PtScY [P4/nmm] | rMS-RPBEl | mean atomic volume: 24 Å³/atom
Al3GaS4Se2 [Cm] | HSE06 hybrid DFT | mean distance between the gallium site and the 4 closest atoms: 2.336 angstrom
RbCrSe2 [I-4m2] | DFT (PBEsol) | polycrystalline longitudinal sound velocity: 3.341 km s⁻¹ | transverse acoustic velocity v<sub>T</sub> in polycrystalline form: 1.795 km s⁻¹ | Debye temperature Θ<sub>D</sub> from the average sound velocity: 198.9 K
MgMoF6 [R-3] | DFT (PBEsol) (remark: without LO-TO splitting) | highest Γ-point phonon frequency: 669 cm⁻¹
La<sub>2</sub>O<sub>2</sub>ClBr [P4mm] | DFT (PBEsol) | softest optical mode frequency at q = 0 (negative if unstable): 95.34 cm⁻¹ | orientationally averaged electronic relative permittivity ε<sub>r</sub>,∞: 4.666 | n<sub>avg</sub> (long-wavelength limit, mean over directions): 2.160 | extraordinary minus ordinary refractive index: -0.053
SnHfGe<sub>2</sub>O<sub>8</sub> [P2/m] | DFT (PBEsol) | electron effective mass m*: 0.26 m₀
InHfSc<sub>2</sub>C [P4/mmm], uniaxial strain ε = +1% along [110] | MACE-MPA-0 (machine-learned potential) | mean atomic volume: 19 Å³/atom
Zn6S5O [Pm] | MACE-MPA-0 (machine-learned potential) | transverse acoustic velocity v<sub>T</sub> in polycrystalline form: 2.708 km s⁻¹ | Debye temperature Θ<sub>D</sub> from the average sound velocity: 339.7 K
Tl<sub>2</sub>RbKO<sub>2</sub> [Cm] | DFT (PBEsol) | softest optical mode frequency at q = 0 (negative if unstable): 49.60 cm⁻¹ | orientationally averaged electronic relative permittivity ε<sub>r</sub>,∞: 5.111 | n<sub>avg</sub> (long-wavelength limit, mean over directions): 2.261
CsYTe2 [P63/mmc] | r2SCAN meta-GGA | softest optical mode frequency at q = 0 (negative if unstable): 28.61 cm⁻¹ | direction-averaged lattice contribution to the thermal conductivity at room temperature: 1.846 W/(m·K) | lattice contribution to the thermal conductivity normal to the c axis at room temperature: 2.127 W/(m·K) | c-axis lattice thermal conductivity at room temperature: 1.284 W/(m·K) | Tr(κ<sub>L</sub>)/3 at room temperature with zero isotopic mass variance: 1.853 W/(m·K)
SrHg3Ga [I4mm], +1.5% uniaxial strain along [100] | HSE06 hybrid DFT | electronic density of states near the Fermi level (within about 0.2 eV): 0.384 states/eV per atom | strain energy: 1.236 meV per atom | uniaxial normal stress (compression negative): 0.826 GPa
K5AuO2Se [P4/mmm], on the lattice of K5AuO2Te | HSE06 hybrid DFT | softest optical mode frequency at q = 0 (negative if unstable): 52.62 cm⁻¹
cubic lutetium dihydride | AM05 | mean atomic volume: 10 Å³/atom [measured: volume 10.62 Å³/atom (diffraction)]
Cu<sub>2</sub>NiNb [P4mm] | HSE06 hybrid DFT | softest optical mode frequency at q = 0 (negative if unstable): 138.6 cm⁻¹
CsPSO<sub>2</sub> [Immm] | HSE06 hybrid DFT | highest zone-center phonon frequency of the computed cell: 1260 cm⁻¹
ZrAg<sub>3</sub>NaSe<sub>4</sub> [P-43m] | DFT (PBEsol) | K<sub>0</sub>: 36 GPa
Mn<sub>2</sub>Ce<sub>2</sub>SiGe [P4mm] | SOGGA11 | electronic density of states near the Fermi level (within about 0.4 eV): 1.851 states/eV per atom | mixing energy relative to CeMnSi and CeMnGe in the P4/nmm structure: 1.571 meV per atom
In<sub>2</sub>CuAuTe<sub>4</sub> [I-4] | PET-OMAD-S (machine-learned potential) | formation energy: -0.2 eV per atom
CaBaLi<sub>2</sub>As<sub>2</sub> [P-3m1] | r2SCAN meta-GGA | softest optical mode frequency at q = 0 (negative if unstable): 74.34 cm⁻¹
SiSn [P-6m2], +2% biaxial strain in the (0001) plane, other dimensions held | PET-OMAD-S (machine-learned potential) | strain energy: 8.980 meV per atom | mean in-plane stress (negative in compression): 2.561 GPa
Cu2CdSnSeSTe2 [Cm, #8] | r2SCAN meta-GGA | crystal density: 5.698 g/cm³ | nearest-neighbor distance averaged over all atoms: 2.454 angstrom | unit cell dimension a: 8.452 angstrom | b: 8.492 angstrom | c lattice constant: 7.227 angstrom | lattice angle β of the conventional cell: 125.5 degrees
HgLaMg<sub>2</sub>P<sub>3</sub> [P6<sub>3</sub>/mmc], ε = +2.4% along [11-20], all other strain components zero | r2SCAN meta-GGA (remark: without LO-TO splitting) | highest Γ-point phonon frequency: 384 cm⁻¹
GaPGeS [P3m1] | PET-OMat-S+D3(BJ) (machine-learned potential) | mean atomic volume: 21 Å³/atom
AgCuGa2Te3S [Cm], -1.5% biaxial strain in the (001) plane | PET-MAD-S 1.6+D3(BJ) (machine-learned potential) | mean atomic volume: 26 Å³/atom
zinc sulphide [R3m], biaxially strained by +4.5% in the (0001) plane | DFT-LDA | strain energy: 37.56 meV per atom | mean in-plane stress (negative in compression): 6.735 GPa
ordered Sc<sub>0.5</sub>Al<sub>0.5</sub>N [Pmmn], ε = +3% along [100], all other strain components zero | rSCAN | strain energy: 13.81 meV per atom | uniaxial normal stress (compression negative): 14.65 GPa
B<sub>5</sub>N<sub>4</sub>P [I-4m2] | HSE06 hybrid DFT | computed E<sub>g</sub>: 1.4 eV
HfBaSb<sub>2</sub>O<sub>8</sub> [C2/m] | r2SCAN meta-GGA | softest optical mode frequency at q = 0 (negative if unstable): -28.52 cm⁻¹ | orientationally averaged electronic relative permittivity ε<sub>r</sub>,∞: 3.324 | n<sub>avg</sub> (long-wavelength limit, mean over directions): 1.823
AlMnW [I4mm] | DFT-LDA | electronic density of states near the Fermi level (within about 0.2 eV): 0.408 states/eV per atom | average Fermi velocity: 3.491 10⁵ m/s
Ga<sub>5</sub>PAs<sub>3</sub>Sb [R3m] | PET-OMat-S (machine-learned potential) (remark: without LO-TO splitting) | highest Γ-point phonon frequency: 337 cm⁻¹
AlPtSr [P-62m] | PET-OMAD-S (machine-learned potential) | K<sub>0</sub>: 77 GPa
LiCu2AsS4 [I-42m, No. 121] | HSE06 hybrid DFT | electron effective mass m*: 0.92 m₀